First-principles data

With VASP (PBEsol with hybrid band edges), we obtain for ZnTe, doped with 10^17.25 cm⁻³ P, grown at 930 °C with anion share 0.6 and 10^0 bar of hydrogen, annealed at 400 °C (remark: in holes, at the solubility limit) a common logarithm of the doping limit per cubic centimetre of 18.91.

Calculations on Al1 P4 Si3 Tl1 (space group #8) with r2SCAN+rVV10 yield an enthalpy of formation of -0.23 eV per atom.

With DFT (r2SCAN), we obtain for Ca2CuN2 (space group I4/mmm) (remark: the magnetic order is undecided) a magnetic moment per atom of 0.19 μ_B/atom.

With DFT (r2SCAN), we obtain for BaIrBe2 (space group R-3m) a V/N of 19.3 A^3/atom.

Calculations on Li3 O6 Sb1 Zn2 (space group #12) with DFT (r2SCAN) yield a magnetic moment per atom of 0.00 μ_B/atom.

Calculations on Al1 Os1(001) (space group #129) with DFT (PBE) yield an E_vac − EF of 2.78 eV.

With r2SCAN+rVV10, we obtain for mercury titanate (space group #167) a computed VBM–CBM gap of 1.83 eV.

Calculations on germanium diiodide (space group #148) with DFT (r2SCAN) yield an electronic contribution to the dielectric constant from r2SCAN of 7.35.

With HSE06, with the vacuum from r2SCAN+rVV10, we obtain for F6 Ga1 Y1(01-12) (space group #148) (against: GaAs) an ionization energy I from DFT-HSE06 of 10.69 eV and an EA (HSE06) of 1.39 eV.

With DFT (r2SCAN), we obtain for lead tetrafluoride(001) (space group #139) an ionisation energy of 11.19 eV.

With hybrid DFT (HSE06), we obtain for cubic barium fluoride (space group #225) a computed VBM–CBM gap of 8.76 eV. In the lab, it shows a band gap of 10.6 eV (probably a direct gap, at 298 K, by two-photon absorption).

With DFT (r2SCAN), we obtain for CALYO (space group #107) a static dielectric constant ε0 of 23.7. In experiments on CaYAlO4 (I4/mmm), the static permittivity is 18.9 (ceramic, microwave frequency (GHz)).

Calculations on Ba3 Cu2 Ni1 (space group #194) with DFT (r2SCAN) yield an enthalpy of formation of 0.04 eV per atom.

With DFT (r2SCAN), we obtain for Ac1 Ge1 Ru1 (space group #109) a computed VBM–CBM gap of 0.00 eV.

Calculations on HfNF (space group R-3m) with r2SCAN+rVV10 yield a magnetic moment per atom of 0.00 μ_B/atom.

With DFT (r2SCAN), we obtain for cesium hexafluoroaurate (space group #148) an enthalpy of formation of -1.71 eV per atom.

Calculations on cubic Li3Bi (space group Fm-3m) with r2SCAN+rVV10 yield a magnetic moment per atom of 0.00 μ_B/atom.

Calculations on Mn3 Sb2 Tc1 (space group #115) with DFT (r2SCAN) yield a magnetic moment per atom of 0.72 μ_B/atom.

Calculations on Rh deposited on Rh(100) at 500 K at a rate of 0.02 ML/s with VASP (PBE) yield a terrace diffusion barrier of 0.800 eV, a step-descent barrier of 1.03 eV, a log10 of the number of islands per cm² of 12.42, a fraction of the seed layer still exposed at 1 ML of 31.4 % and a fraction of atoms incorporated into the seed layer by exchange of 0.0 %.

With DFT (PBE), we obtain for the +1% strained F-Si-Si(O)(O)-CH3 dimer structure an E_strain + E_steric of 0.92 eV per dimer.

Calculations on tetragonal ZrOS (space group P4/nmm) with DFT (r2SCAN) yield an electronic contribution to the dielectric constant from r2SCAN of 9.22.

With DFT (r2SCAN), we obtain for W3ReB4 (space group Imm2) a mass per unit volume of 15.81 g/cm3, a decomposition energy (negative if stable) of 83 meV/atom, an energy of cohesion of 7.32 eV per atom and a Fermi-level density of states of 0.37 per eV per atom.

Calculations on 700 °C-grown Ge with 10^20.42/cm³ Ga doping with HSE (25% exact exchange in Si, 33% in Ge) defect energies with mass action yield a log₁₀ of the hole density in cm⁻³ of 20.42.

With our DFT code (r2SCAN), we obtain for MoS2 with 10^19.78 niobium dopant atoms per cubic centimetre, synthesized at 400 °C with the anion share set to 0.3 a log₁₀ of the hole density in cm⁻³ of 19.78 and a thermodynamic supersaturation of 0.0696 eV.

Calculations on Ta1 Tc1 (space group #221) with r2SCAN+rVV10 yield a mass per unit volume of 14.64 g/cm3, a decomposition energy (negative if stable) of -182 meV/atom, an energy of cohesion of 8.08 eV per atom and a Fermi-level density of states of 0.21 per eV per atom.

Calculations on zinc-doped CuGaSe2 with a dopant concentration of 10^18.5 cm⁻³, grown at 600 °C with anion and copper shares of 0.8 and 0.3 respectively with VASP (PBEsol with hybrid band edges) yield a log₁₀ of the hole density in cm⁻³ of 17.08, a log₁₀(compensating charge density/cm⁻³) of 20.22 and a thermodynamic supersaturation of -0.577 eV.

Calculations on Ge2 In1 O8 Sb1 (space group #15) with DFT (r2SCAN) yield a mass per unit volume of 6.73 g/cm3, a decomposition energy (negative if stable) of 32 meV/atom and an energy of cohesion of 4.69 eV per atom.

With DFT (PBE), we obtain for dibarium silicide(001) (space group #62) a surface energy per unit area of 0.39 J/m2.

Calculations on Li3OCl (space group R-3m) with evGW0 yield a computed VBM–CBM gap of 8.38 eV.

With DFT (r2SCAN), we obtain for the (01-11) surface of Cu2Ga2Al (space group P-3m1) an E_vac − EF of 4.32 eV.

With PET-MAD, on a structure that it relaxed and DFT didn't, we obtain for the (11-20) surface of Cu2ZrSn (space group P63/mmc) a MLIP adsorption energy E_ads of C at the MLIP-relaxed geometry of 1.94 eV.

With r2SCAN+rVV10, we obtain for BCT-zinc(II) oxide an enthalpy of formation of -1.63 eV per atom. Experimentally, ZnO (zincite, P63mc) has a formation enthalpy of -348.28 kJ/mol (298 K).